{"formula": "tetragonal Ta4BC", "sg": "P4/nbm, tetragonal", "xc": "DFT (r2SCAN)", "volume [Å3/atom]": 13}
{"formula": "trigonal In6PAs5", "sg": "P3m1, trigonal", "xc": "DFT (LDA)", "volume [Å3/atom]": 27}
{"formula": "MgZn2O3", "sg": "Cm", "case": "Cm order with 44% unlike pairs", "xc": "MACE-MPA-0+D3(BJ) (machine-learned potential)", "volume [Å3/atom]": 12}
{"formula": "Ba2YNbO6", "sg": "Fm-3m", "case": "+1.5% biaxial strain in the (001) plane", "observed": "unstrained Ba2YNbO6 (Fm-3m): volume = 14.99 Å³/atom (diffraction)", "xc": "DFT (r2SCAN)", "volume [Å3/atom]": 15}
{"formula": "Co5PdNi4", "sg": "P3m1", "xc": "PET-OMat-S (machine-learned potential)", "volume [Å3/atom]": 11}
{"formula": "orthorhombic ScPb2TaO6", "sg": "Amm2, orthorhombic", "case": "+1% biaxial strain in the (001) plane", "xc": "PET-OMat-S (machine-learned potential)", "volume [Å3/atom]": 14}
{"formula": "MgHg3S3Se", "sg": "Pm", "xc": "DFT (PBE)", "volume [Å3/atom]": 27}
{"formula": "Ru6BSi2", "sg": "P-62m", "xc": "SevenNet-0 (machine-learned potential)", "volume [Å3/atom]": 13}
{"formula": "VSn2S5Se", "sg": "P3m1", "case": "-0.8% uniaxial strain along [1-100]", "xc": "rev-vdW-DF2", "volume [Å3/atom]": 22}
{"formula": "B2 RuAl", "sg": "Pm-3m, cubic", "observed": "volume = 13.39 Å³/atom (diffraction)", "xc": "DFT (r2SCAN)", "volume [Å3/atom]": 13}
{"formula": "trigonal ordered SnS0.5Se1.5", "sg": "P-3m1, trigonal", "xc": "PBE+D3(BJ)", "remark": "doubtful: it relaxed to a cell whose proportions differ from the given one's by over 8%", "volume [Å3/atom]": 24}
{"formula": "wurtzite AlAs", "observed": "AlAs (F-43m): volume = 22.67 Å³/atom (diffraction)", "xc": "DFT (PBE)", "volume [Å3/atom]": 24}
{"formula": "orthorhombic ordered Ta0.5Nb0.5As", "sg": "Imm2, orthorhombic", "case": "+1.6% biaxial strain in the (100) plane", "xc": "LAK", "volume [Å3/atom]": 18}
{"formula": "monoclinic Ag2NiSn", "sg": "Pm, monoclinic", "case": "+2.25% biaxial strain in the (001) plane", "xc": "PET-OMat-S (machine-learned potential)", "volume [Å3/atom]": 18}
{"formula": "sudovikovite (PtSe2)", "observed": "volume = 20.18 Å³/atom (diffraction)", "xc": "DFT (LDA)", "volume [Å3/atom]": 19}
{"formula": "double perovskite Ba2LiOsO6", "case": "+1.5% biaxial strain in the (111) plane", "observed": "unstrained Ba2LiOsO6 (Fm-3m): volume = 13.31 Å³/atom (diffraction)", "xc": "DFT (PBE)", "volume [Å3/atom]": 14}
{"formula": "tetragonal ordered Sc0.5In0.5N", "sg": "P4/mmm, tetragonal", "xc": "DFT (r2SCAN)", "volume [Å3/atom]": 12}
{"formula": "orthorhombic PdNiGe2", "sg": "Pmn21, orthorhombic", "case": "-0.75% biaxial strain in the (001) plane", "xc": "DFT (PBEsol)", "volume [Å3/atom]": 14}
{"formula": "hexagonal Hf2Ru2AsP", "sg": "P-6, hexagonal", "case": "-1% biaxial strain in the (0001) plane", "xc": "SevenNet-0 (machine-learned potential)", "volume [Å3/atom]": 16}
{"formula": "tetragonal Ta3W2C5", "sg": "I4/mmm, tetragonal", "case": "+1.6% biaxial strain in the (001) plane", "xc": "PET-OMAD-S (machine-learned potential)", "volume [Å3/atom]": 11}
{"formula": "hexagonal Y2InGaS6", "sg": "P-6m2, hexagonal", "case": "at 1.5 GPa", "xc": "DFT (PBEsol)", "volume [Å3/atom]": 23}
{"formula": "ThCr2Si2-type BaPd2As2", "sg": "I4/mmm, tetragonal", "case": "started as I4/mmm", "xc": "DFT (PBE)", "volume [Å3/atom]": 22}
{"formula": "Ge", "sg": "Ia-3", "case": "-1.5% biaxial strain in the (110) plane", "observed": "unstrained Ge (Fd-3m): volume = 22.63 Å³/atom (diffraction)", "xc": "DFT (PBE)", "volume [Å3/atom]": 22}
{"formula": "trigonal PbTi2SiO8", "sg": "P3m1, trigonal", "xc": "DFT (PBEsol)", "volume [Å3/atom]": 24}